First-principles data

Lu3YO6 (P3m1, #156), on the lattice of La3YO6 / DFT-r2SCAN / calculated smallest direct gap: 3.594 eV
AlB2N3 (Imm2, #44) / TASK / calculated smallest direct gap: 4.556 eV
B19 TiPt (Pmma) / rMS-RPBEl / mean atomic volume: 15.4 A^3/atom; vs experimental value: TiPt (Pm-3m): volume 16.26 Å³/atom (diffraction)
TlTeO3F (P21/m, #11) / DFT-PBEsol / mean clamped-ion dielectric constant: 4.554 / directionally averaged long-wavelength refractive index: 2.134